monticellite (CaMgSiO<sub>4</sub>) (Pnma, orthorhombic) by PBE0 => volume 12.2 Å³ per atom; vs experiment: volume 12.20 Å³/atom (diffraction)
Au2 Lu1 (I4/mmm, tetragonal) by r2SCAN0 => volume 19.8 Å³ per atom
CeRh3 (Pm-3m) by r2SCAN+D3 => volume 16.1 Å³ per atom; vs experiment: volume 16.28 Å³/atom (diffraction)
Au2 Zr1 (I4/mmm, tetragonal) by LAK => volume 19.8 Å³ per atom
aragonite CaCO3 (Pnma) by BLYP => volume 12.1 Å³ per atom; vs experiment: volume 12.53 Å³/atom (diffraction)
Br3 In1 (C2/m, monoclinic) by optB86b-vdW => volume 31.2 Å³ per atom; vs experiment: volume 30.33 Å³/atom (diffraction)
A15 Mo<sub>3</sub>Ga by PET-MAD (a learned potential that was trained on r2SCAN), at its own relaxed structure and not DFT's => volume 15.1 Å³ per atom; vs experiment: volume 15.06 Å³/atom (40 K, diffraction)
CaCu5-type LaNi<sub>5</sub> by HSE06+D3 => volume 13.6 Å³ per atom; vs experiment: volume 14.46 Å³/atom (diffraction)